DFT results

AM05 predicts that calcium hafnium selenide (CaHfSe₃) (P1̄, no. 2) has a hole mass (harmonic mean over directions) of 0.328 m_e. r2SCAN predicts that yttrium tin nitride (Y₂SnN) (R3̄m, no. 166) has a resistivity from phonons at 300 K (in the basal plane) of 24.69 μΩ cm, a resistivity from phonons at 300 K (along c) of 92.11 μΩ cm, an electron-phonon coupling constant λ of 0.346 and an electrons' mean free path at 300 K of 7.360 nm. PET-OMAD-S (machine-learned potential) predicts that palladium monogermanide (P2₁3, no. 198) has a volume of 15 Å³ per atom. Measurements on PdGe (Pnma) find a volume of 15.75 Å³/atom (diffraction). PET-OMat-S (machine-learned potential) gives strontium copper platinum germanide (SrCuPtGe₂) (I4̄m2, no. 119) a bulk modulus of 74 GPa. HSE06 gives sodium aluminum gallium selenide (Na₂AlGaSe₄) (I4̄2m, no. 121) a calculated band gap of 3.0 eV. PBEsol predicts that Ta5V (P4/mmm) (+3% uniaxial strain along [110]) (remark: without LO-TO splitting) has a top optical phonon of 210 cm⁻¹. AM05 predicts that magnesium cadmium zinc oxide (Mg₄CdZnO₆) (P3̄m1, no. 164) has a mean electron mass of 0.34 electron masses. r²SCAN+D3(BJ) gives InGa5Te3Se3 (Cm) an energy of formation of -0.5 eV per atom.